chalcopyrite AgAlS2 [I-42d] was studied in DFT-HSE06, where its theoretical least direct gap equals 3.16 eV, its theoretical band gap with spin-orbit coupling equals 3.12 eV, its density equals 3.86 g/cm³ and its energy above competing phases equals -93 meV/atom. Experiment gives it a band gap of 3.13 eV (single crystal, room-temperature gap) and a density of 3.94 g/cm³ (chalcopyrite).